## SiO$_2$(001) surface (P2$_1$/c), 4.1 Å film
r²SCAN+D3(BJ)-ATM results
E$_{vac}$ − E$_{VBM}$: 8.7 eV
experiment: SiO2 (amorphous): ionisation energy = 9.4 eV

## Na5HCl4 (I4/mmm), (100) surface, 7.8 Å film
GGA-PBEsol results
E$_{vac}$ − E$_{VBM}$: 5.2 eV

## Sr2TiPtO6 (I4/m), (100) surface, 8.2 Å film
r²SCAN results
E$_{vac}$ − E$_{VBM}$: 5.6 eV

## CaMg$_5$Se$_6$(010) surface (C2/m), 5.9 Å film
HISS+SOC results
E$_{vac}$ − E$_{VBM}$: 5.3 eV

## ilmenite-type CaSnO$_3$(10$\bar{1}$1) surface, 9.1 Å film
DFT-LDA results
E$_{vac}$ − E$_{VBM}$: 5.4 eV
experiment: CaSnO3 (Pnma): ionisation energy = 8.305 eV (film, 12 nm, in situ UPS)

## In$_4$NP$_3$(11$\bar{2}$0) surface (P3m1), 8.0 Å film
r²SCAN results
E$_{vac}$ − E$_{VBM}$: 5.5 eV

## LiGaO$_2$(110) surface (I$\bar{4}$2d), 6.3 Å film
r²SCAN results
E$_{vac}$ − E$_{VBM}$: 6.5 eV

## Fr$_2$Se, slab model of the (110) surface, about 15 Å thick
r²SCAN results
E$_{vac}$ − E$_{VBM}$: 3.1 eV

## H$_2$HgNCl (Pmma), atomically thin sheet, 2 layers
sX-LDA results
E$_{vac}$ − E$_{VBM}$: 8.6 eV

## BaV2F6 (P-31m), (10-11) surface, 14.3 Å film
r²SCAN results
remark: not the ground state
E$_{vac}$ − E$_{VBM}$: 2.7 eV

## In$_5$P$_3$Sb$_2$(100) surface (C2), 9.7 Å film
r²SCAN results
E$_{vac}$ − E$_{VBM}$: 4.5 eV

## Ca2CdAs2 (Cmc21), (100) surface, 8.6 Å film
GAM results
E$_{vac}$ − E$_{VBM}$: 3.9 eV

## In$_2$SSe$_2$, arsenic on the selenium site (AsSe) (site 1 of 2) in a sheet, 1 in 8
LAK results
remark: doubtful
E$_{vac}$ − E$_{VBM}$: 6.0 eV

## In$_4$AlP$_2$Sb$_3$(010) surface (Imm2), 4.4 Å film
HSE results
E$_{vac}$ − E$_{VBM}$: 4.9 eV

## CdZn$_3$S$_4$(11$\bar{2}$0) surface (R3m), 9.6 Å film
HSE results
E$_{vac}$ − E$_{VBM}$: 6.7 eV

## MoSeTe (Pnnm), atomically thin sheet, 1 layer
OFR2 results
E$_{vac}$ − E$_{VBM}$: 5.0 eV

## MgAuP(11$\bar{2}$0) surface (P3m1), 10.3 Å film
GGA-PBEsol results
E$_{vac}$ − E$_{VBM}$: 4.8 eV

## CaYAuSn(110) surface (F$\bar{4}$3m), 5.2 Å film
optB88-vdW results
E$_{vac}$ − E$_{VBM}$: 3.6 eV

## CaTiN$_2$(100) surface (Pmmn), 7.2 Å film
DFT-LDA results
E$_{vac}$ − E$_{VBM}$: 4.0 eV

## CuInSTe (Cc), (010) surface, 4.1 Å film
r²SCAN results
E$_{vac}$ − E$_{VBM}$: 5.3 eV

## SrSeO$_4$(001) surface (P2$_1$/c), 6.9 Å film
GGA-PBEsol results
E$_{vac}$ − E$_{VBM}$: 7.6 eV

## Rb$_2$LiAlF$_6$(11$\bar{2}$0) surface (P$\bar{3}$m1), 8.8 Å film
HLE16 results
E$_{vac}$ − E$_{VBM}$: 9.1 eV

## Li2PbF6 (P-31m), (11-20) surface, 10.1 Å film
HISS results
E$_{vac}$ − E$_{VBM}$: 10.0 eV

## HgVO$_3$ (P$\bar{1}$), atomically thin sheet, 2 layers
DFT-LDA results
E$_{vac}$ − E$_{VBM}$: 8.0 eV